DFT results

r2SCAN+rVV10 predicts that triclinic Mg8MoCd7Sn15BAs32 (P1, no. 1) has a shear modulus of 25 GPa and a Young's modulus of 65 GPa.
DFT (r2SCAN) gives triclinic Ba7CuAl17Se32 (P1, no. 1) a volume of 29 Å³/atom.
r2SCAN+rVV10 gives stannite-type Cu2ZnSnS4 a bulk modulus of 81 GPa. In experiments on Cu2ZnSnS4 (ordered kesterite, I-4), the bulk modulus is 74 GPa (300 K, high-pressure powder XRD).
DFT (r2SCAN) predicts that tetragonal Li3CuO2 (I-42d, no. 122) has a calculated band gap of 1.0 eV.
DFT (r2SCAN) gives Li3CuCl4 (Pmn21) a density of 2.33 g/cm³ and an energy above competing phases of 17 meV/atom.
DFT (r2SCAN) predicts that Ni3Ga4Sb (R3m) has a shear modulus of 59.5 GPa and a Young's modulus of 153 GPa.
DFT (r2SCAN) predicts that tetragonal Li4RhH4 (I4/m, no. 87) has a net magnetic moment of 0.0 μB/atom.
DFT (r2SCAN) predicts that hexagonal Al2Se3 (P6_1, no. 169) has a volume of 25 Å³/atom. In the lab, Al2Se3 (Cc) shows a volume of 24.63 Å³/atom (diffraction).
DFT (r2SCAN) predicts that rhombohedral Zr3In2C2 (R-3m, no. 166) has a density of 7.00 g/cm³, a cohesive energy of 6.02 eV/atom and a states at Fermi level of 0.532 per eV per atom.
optB86b-vdW predicts that hexagonal HfW17S36 (P-6m2, no. 187) has a volume of 18 Å³/atom.
DFT (r2SCAN) gives tetragonal ScZr3C4 (I4/mmm, no. 139) a shear modulus of 146 GPa and a Young's modulus of 356 GPa.
DFT (r2SCAN) predicts that monoclinic Zn2Si5O12 (C2, no. 5) has a calculated band gap of 4.7 eV.
DFT (r2SCAN) gives Pt2Ge (I4/mmm) a shear modulus of 57 GPa and a Young's modulus of 155 GPa.
revTPSS gives monoclinic Cu2VI5 (Cm, no. 8) (remark: the magnetic order is undecided) a net magnetic moment of 0.3 μB/atom.
hybrid DFT (HSE06) gives wurtzite BAs (P63mc) a calculated band gap of 1.8 eV. Experiment gives BAs (cubic (zinc blende), F-43m) a band gap of 1.82 eV (single crystal, 300 K, UV-visible absorption).
DFT (r2SCAN) gives the (212) surface of MnGa2 (P-1) a work function of 4.2 eV.
DFT (r2SCAN) predicts that the trigonal Nd6O7Se2(01-13) surface (P-3m1, no. 164) has an adsorption energy of whole H2O in r2SCAN of -0.81 eV.
DFT (r2SCAN) predicts that trigonal Na5TlC12(BH4)2 (P-3m1, no. 164) has a bulk modulus of 66 GPa.
r2SCAN+rVV10 predicts that orthorhombic BaLaPdAu (Pmmn, no. 59) has a shear modulus of 16 GPa and a Young's modulus of 43 GPa.
r2SCAN+rVV10 predicts that monoclinic GdSc23PTe12S23 (Pm, no. 6) has a density of 3.86 g/cm³ and a cohesive energy of 5.31 eV/atom.
DFT-PBEsol gives tetragonal IrPd2Al2Sb (P4/nmm, no. 129) a volume of 16 Å³/atom.
the study of doping limits (r2SCAN, against HSE06's band edges) gives tetragonal Ba2HfSnO6 (P4/mmm, no. 123) a p-type doping limit above the valence-band top of 0.71 eV and a n-type doping limit below the conduction-band bottom of -0.61 eV.
hybrid DFT (HSE06) gives orthorhombic YAlHf2O7 (Cmcm, no. 63) a calculated least direct gap of 5.46 eV and a calculated band gap with spin-orbit coupling of 5.41 eV.
r2SCAN+U gives cubic CdSn4S8 (F-43m, no. 216) a bulk modulus of 47 GPa.
DFT (r2SCAN) gives the tetragonal Ba2CaZn2(001) surface (I4/mmm, no. 139) an adsorption energy of whole N2 in r2SCAN of -0.91 eV.
hybrid DFT (HSE06) predicts that monoclinic ScAl3N4 (Cm, no. 8) has a calculated band gap of 5.0 eV.
HSE06 with spin-orbit coupling predicts that tetragonal AgCuAl2Te4 (I-4, no. 82) has an excess of the least direct gap over the band gap by HSE06 with spin-orbit coupling of 0.00 eV and a narrowing of HSE06's band gap by spin-orbit coupling of 0.21 eV.
r2SCAN, without spin-orbit coupling, over all directions gives monoclinic CuMgBeAlS4 (Pc, no. 7) a mean electron effective mass of 0.44 m_e.
G0W0 with spin-orbit coupling gives rhombohedral Sr3Zn2As2S2 (R-3m, no. 166) a calculated band gap of 1.6 eV.
r2SCAN+rVV10 predicts that monoclinic K28H26O (Cm, no. 8) has a net magnetic moment of 0.0 μB/atom.
r2SCAN+rVV10 gives Ba5Sc2NbO9Br2 (P4mm) a volume of 18 Å³/atom.
DD-r2SCANH predicts that orthorhombic KLi2P (Pmmn, no. 59) has an excess of the least direct gap over the band gap by DD-r2SCANH of 0.00 eV.